hybrid DFT (HSE06) gives AlB₃N₄ [P4̄m2, tetragonal] ((001) plane strained biaxially by +2.4%) a calculated band gap of 4.6 eV.
DFT-PBEsol predicts that NiRhTa [P6₃/mmc, hexagonal] has a mean atomic volume of 14 A^3/atom.
DFT-PBEsol gives MnNa₃H₆ [R3̄, rhombohedral] ((112̄0)-plane biaxial strain: -3.6%, cell clamped out of plane) a maximum local spin moment of 1.656 μ_B, an elastic strain energy of 7.343 meV atom⁻¹ and a mean in-plane stress σ_∥ (positive = tensile) of -3.356 GPa.
DFT-PBEsol gives γ''-NbNi3 [I4/mmm] (+0.5% uniaxial strain along [110]) a density of electronic states g(E) within roughly 0.2 eV on either side of the Fermi level of 0.419 states/eV per atom, a mean Fermi speed of 4.016 10⁵ m/s, an elastic strain energy of 0.269 meV atom⁻¹ and an applied uniaxial stress (σ > 0 for tension) of 1.393 GPa.
DFT-PBEsol predicts that Au4Cu2Ga [I4/mmm] has a min. optical phonon freq. at Γ (imag. as negative) of -38.45 cm⁻¹.
DFT-PBEsol predicts that Mo₅W [P3̄m1, trigonal] has a calculated band gap of 0.0 eV.
hybrid DFT (HSE06) gives CoC₂N₂S₂ [C2/m, monoclinic] a calculated band gap of 2.8 eV. When CoC2N2S2 (C2/m) is measured, the band gap is 3.2 eV (powder, diffuse reflectance).
DFT (r2SCAN) gives InGa₂NAs₂ [Imm2, orthorhombic] a highest Γ-point phonon frequency of the simulation cell of 595.4 cm⁻¹.
DFT (r2SCAN) predicts that In₇P₄As₃ [R3m, rhombohedral] has a mean atomic volume of 27 A^3/atom.
DFT (r2SCAN) gives MoVNb₂ [Fm3̄m, cubic] a ρ of 8.518 g/cc, a ⟨d_NN⟩ of 2.762 Å, a length of lattice vector a of 6.378 Å and a mean bond length between the V site and its 8 nearest neighbours of 2.762 Å.
DFT-PBEsol gives TaVSi2As2 [P4mm] (remark: without LO-TO splitting) a highest optical phonon frequency at Γ of 460 cm⁻¹.
rev-vdW-DF2 predicts that AgZn2AlTe4 [I-42m] has a mean atomic volume of 30 A^3/atom.
GAM predicts that SnLaO [P4/nmm, tetragonal] has a formation energy per atom of -1.9 eV atom⁻¹.
B1WC predicts that SiSSe [Ima2, orthorhombic] has a calculated minimum vertical band gap of 3.840 eV.
DFT (r2SCAN) gives LiNbO3-type TiMgO₃ (uniaxially strained by +2% along [112̄0]) a mean atomic volume of 10 A^3/atom. Measurements on unstrained TiMgO3 (R-3) find a volume of 10.26 Å³/atom (diffraction).
PET-OMat-S (machine-learned potential) gives Hf4NiAl [I422] (remark: without LO-TO splitting) a highest optical phonon frequency at Γ of 324 cm⁻¹.
DFT (r2SCAN) gives NbCrBa₂SO₅ [I4mm, tetragonal] (remark: not the ground state) a calculated band gap of 1.6 eV.
PBEsol+DMFT gives PdPtScY [F4̄3m, cubic] a calculated band gap of 0.0 eV.
r²SCAN+D3(BJ)-ATM gives cubic SrTiO3 [Pm-3m] (+1.12% shear strain between [110] and [001]) a min. optical phonon freq. at Γ (imag. as negative) of -75.63 cm⁻¹, a direction-averaged optical dielectric constant of 5.631 and a long-wavelength index of refraction (isotropic average) of 2.373. Experimentally, unstrained SrTiO3 (Pm-3m) has an electronic permittivity of 6.2 (square of refractive index). Experimentally, unstrained SrTiO3 (cubic, Pm-3m) has a refractive index of 2.38 (at 656.3 nm).
PET-OMAD-S (machine-learned potential) gives In₂Al₂YLa [P3̄m1, trigonal] a formation energy per atom of -0.4 eV atom⁻¹.
DFT (r2SCAN) predicts that SrO [P63/mmc] (started as wurtzite) (remark: without LO-TO splitting) has a highest optical phonon frequency at Γ of 319 cm⁻¹. Measurements on SrO (Fm-3m) find a highest zone-centre phonon of 227 cm⁻¹ (infrared dielectric response).
DFT-PBEsol predicts that CdInBiTe [R3m] has a formation energy per atom of -0.1 eV atom⁻¹.
PET-OMat-S (machine-learned potential) predicts that CdHgMg4S6 [P3m1] has a min. optical phonon freq. at Γ (imag. as negative) of 27.48 cm⁻¹.
DFT (r2SCAN) predicts that Mg₅CaP₄ [P3̄m1, trigonal] ((0001) plane strained biaxially by +0.8%) has a min. optical phonon freq. at Γ (imag. as negative) of 87.72 cm⁻¹, a direction-averaged optical dielectric constant of 7.434, a long-wavelength index of refraction (isotropic average) of 2.727 and a birefringence (n_e − n_o) of 0.076.
SevenNet-l3i5 (machine-learned potential) gives Zn₂CdBe₂Se₅ [R3m, rhombohedral] a min. optical phonon freq. at Γ (imag. as negative) of 31.51 cm⁻¹.
DFT-PBEsol predicts that SnTiSr₄O₈ [C2/m, monoclinic] has a min. optical phonon freq. at Γ (imag. as negative) of 59.21 cm⁻¹, a direction-averaged optical dielectric constant of 4.391 and a long-wavelength index of refraction (isotropic average) of 2.095.
DFT-PBEsol predicts that NbTaSrBa₃O₉ [P3m1, trigonal] has a min. optical phonon freq. at Γ (imag. as negative) of -108.6 cm⁻¹, a direction-averaged optical dielectric constant of 4.511, a long-wavelength index of refraction (isotropic average) of 2.124 and a birefringence (n_e − n_o) of -0.092.
DFT (LDA) predicts that Ca₂Sr₂Rb₃CsAs₄ [Fmm2, orthorhombic] has a calculated minimum vertical band gap of 0.972 eV.
DFT (r2SCAN) predicts that HgAcO₆I [P312, trigonal] ((101̄0) plane strained biaxially by +1%) has a mean atomic volume of 16 A^3/atom.
HISS gives Al₄Ga₃InP₈ [R3m, rhombohedral] a calculated minimum vertical band gap of 2.703 eV and a hole effective mass (harmonic mean over directions) of 0.391 m_0.
HLE16 gives Cs5AuSOSe [P4mm] an average electron effective mass of 0.58 m_0.
DFT (r2SCAN) predicts that ScAl2N3 [Imm2] has a mean atomic volume of 12 A^3/atom.